First-principles data

- RuSi₂Th₆ (space group No. 140): r²SCAN volume 26.4 Å^3/atom
- S₃SiTl₂ (space group No. 2): GGA-PBE volume 29.2 Å^3/atom
- RbMnCl4 (space group P21/c): r2SCAN+U volume 28.8 Å^3/atom
- As₂Cs₂Pt (space group No. 63): GGA-PBE volume 35.6 Å^3/atom
- VCl2 (space group Pmma): r2SCAN+rVV10 volume 21.1 Å^3/atom
- FeO₆Pb₂Re (space group No. 139): r2SCAN+U volume 12.8 Å^3/atom
- Cl₂HSc (space group No. 194): r2SCAN+rVV10 volume 16.8 Å^3/atom
- ScPt2In (space group P63/mmc): r²SCAN volume 18.7 Å^3/atom
- YBiBr6 (space group Fdd2): GGA-PBE volume 40.9 Å^3/atom
- H₅Na₃Zn (space group No. 140): r²SCAN volume 12.3 Å^3/atom
- KN₃ (space group No. 123): r2SCAN+rVV10 volume 16.7 Å^3/atom [experiment: KN3 (I4/mcm): volume = 16.62 Å³/atom (diffraction)]
- AgMnNaTe₂ (space group No. 156): r²SCAN volume 27.6 Å^3/atom
- MnNi₄P (space group No. 63): r²SCAN volume 11.2 Å^3/atom
- Mg2OF2 (space group P-3m1): r2SCAN+rVV10 volume 10.3 Å^3/atom
- Cs3CoCl5 (space group I4/mcm): r2SCAN+U+rVV10 volume 33.1 Å^3/atom [experiment: volume = 33.52 Å³/atom (diffraction)]
- Br₆TaTl (space group No. 216): rev-vdW-DF2 volume 34.6 Å^3/atom
- Be₂PtS₃ (space group No. 131): HSEsol volume 15.5 Å^3/atom
- Br₅Cs₄Tl (space group No. 166): r2SCAN+rVV10 volume 37.1 Å^3/atom
- Au₃Cs₃PSb (space group No. 160): r2SCAN+rVV10 volume 33.9 Å^3/atom
- HgSe₄SnTl₂ (space group No. 121): r²SCAN volume 29.0 Å^3/atom
- (C₂H₆O)(Cl₂) (space group No. 8): r2SCAN+D4 volume 12.1 Å^3/atom
- NaNiO₂ (space group No. 74): r2SCAN+U volume 9.7 Å^3/atom [experiment: NaNiO2 (C2/m): volume = 9.98 Å³/atom (diffraction)]
- CoMnO₂ (space group No. 166): r2SCAN+U volume 10.3 Å^3/atom
- BeF₂ (space group No. 38): GGA-PBE volume 20.3 Å^3/atom [experiment: BeF2 (P6222): volume = 12.43 Å³/atom (diffraction)]
- Be₄MoSi (space group No. 216): r²SCAN volume 9.7 Å^3/atom
- Sb₃SeZr₅ (space group No. 193): r²SCAN volume 21.5 Å^3/atom
- AgH₂KO₂ (space group No. 12): HSE volume 15.2 Å^3/atom
- LuPtSn (space group No. 189): r2SCAN+rVV10 volume 20.5 Å^3/atom
- PbCr2O4 (space group P2/c): r2SCAN+U volume 12.9 Å^3/atom
- β-AlLiO₂: GGA-PBE volume 10.4 Å^3/atom [experiment: AlLiO2 (P41212): volume = 10.52 Å³/atom (diffraction)]
- Cl₉Cs₅Nb₂S₄ (space group No. 71): r2SCAN+rVV10 volume 30.1 Å^3/atom
- BeH(BH4) (space group C2): r²SCAN volume 8.6 Å^3/atom